Computed values

DFT-PBE gives HfZrCN (space group P3m1) a lowest optical phonon at the zone centre (negative if imaginary) of 156.5 cm⁻¹.
WC gives YCo5 intermetallic (space group P6/mmm) a net magnetic moment of 1.2 μB per atom. As measured, YCo5 (P6/mmm) has a saturation moment per atom of 1.333 μB (4 K, saturation magnetisation).
DFT-PBE gives Ti4B3C (space group Pm) a computed band gap of 0.0 eV.
PET-OMat-S (machine-learned potential) predicts that ScIn2Al2N5 (scandium indium aluminum nitride) (space group C2/m) (remark: without LO-TO splitting) has a highest zone-center phonon frequency of 687 cm⁻¹.
DFT-PBEsol predicts that Hf4N3 (hafnium nitride) (space group I4/mmm) (under uniaxial strain of -1.5% in the [001] direction) has a density of states within about 0.2 eV of the Fermi level of 0.439 states/eV per atom, an energy relative to the unstrained cell of 3.772 meV/atom and a uniaxial stress, positive in tension of -5.925 GPa.
DFT-PBE predicts that a two-dimensional structure of ordered In0.5Ga0.5Se has a mean electron effective mass of 0.17 electron masses.
DFT-r2SCAN predicts that InAl5N6 (indium aluminum nitride) (space group Cm) (ε_biax = +1.2% in the (100) plane) (remark: doubtful) has a hole mass (harmonic mean over directions) of 1.088 m_e.
DFT-PBEsol gives Mg3Al intermetallic (space group Pm-3m) a bulk modulus of 46 GPa.
DFT (LDA) gives GaAl2As3 (gallium aluminum arsenide) (space group Imm2) (at p = 4.5 GPa) a volume of 21 Å³ per atom.
optB88-vdW predicts that Sn2Pd intermetallic (space group I4/mmm) has a density of states within about 0.2 eV of the Fermi level of 0.542 states/eV per atom and a mean Fermi velocity of 7.850 10⁵ m/s.
DFT-PBEsol gives LiPt2S3 (lithium platinum sulfide) (space group R-3m) a mean electron effective mass of 0.35 electron masses.
DFT-r2SCAN gives rutile titanium dioxide (space group P42/mnm) a density of 4.250 g/cm³, a mean distance to the nearest neighbour of 1.948 Å, a lattice constant a of 4.597 Å, a lattice constant c of 2.954 Å and a mean distance from the Ti site to its 6 nearest neighbours of 1.959 Å. In experiments on it, the density is 4.24 g/cm³ (rutile, specific gravity of mineral) and a = 4.594 Å (rutile).
HSE06@PBE gives pyrochlore yttrium hafnate a computed band gap of 4.9 eV.
DFT-PBEsol predicts that Ta2WC3 (tantalum tungsten carbide) (space group C2/m) (under uniaxial strain of +2.4% in the [010] direction) has a volume of 11 Å³ per atom.
SevenNet-0 (machine-learned potential) gives ordered Hf0.75Zr0.25O2 (space group P-4m2) (ε_biax = +2% in the (100) plane) a volume of 12 Å³ per atom.
DFT-PBEsol predicts that SrBi2TiO6 (strontium bismuth titanium oxide) (space group R32) has a formation energy of -1.9 eV per atom.
DFT-PBEsol gives lanthanum pentaphosphide (space group P21/m) (ε_biax = -0.75% in the (001) plane) (remark: doubtful: this method may have relaxed the cell to another structure than the given one) a longest distance from La to its first shell of neighbours of 3.230 Å and a strain normal to the (001) plane of 0.331 %.
revPBE predicts that Sr2HfTiO6 (strontium hafnium titanium oxide) (space group Amm2) (ε_biax = -2% in the (001) plane) (remark: doubtful) has a mean electron effective mass of 1.75 electron masses.
PET-MAD-S 1.6+D3(BJ) (machine-learned potential) gives 10H-ZnS (space group P63mc) (-1% uniaxial strain along [11-20]) a volume of 19 Å³ per atom. Experiment gives unstrained ZnS (10-layer polytype, P63mc) a volume of 19.76 Å³/atom (diffraction).
DFT-PBE gives nickel disilicide (space group Fm-3m) (under uniaxial strain of -1.5% in the [110] direction) (remark: without LO-TO splitting) a highest zone-center phonon frequency of 326 cm⁻¹.
optB88-vdW gives Ti3Co3Ge2Si (space group P-6) (at p = 12 GPa) a density of states within about 0.2 eV of the Fermi level of 0.754 states/eV per atom.
MS2 predicts that 1T-titanium diselenide (space group P-3m1) has a computed band gap of 0.0 eV. Experimentally, it has a band gap of 0.08 eV (1T, normal state (1x1x1), 300 K, ARPES).
DFT-PBEsol gives PbSiGe6 (space group Amm2) (under uniaxial strain of +0.8% in the [010] direction) an energy relative to the unstrained cell of 0.775 meV/atom and a uniaxial stress, positive in tension of 0.693 GPa.
MACE-MPA-0+D3(BJ) (machine-learned potential) predicts that tin dioxide (space group Imma) has a volume of 22 Å³ per atom. Experimentally, SnO2 (P42/mnm) has a volume of 11.92 Å³/atom (diffraction).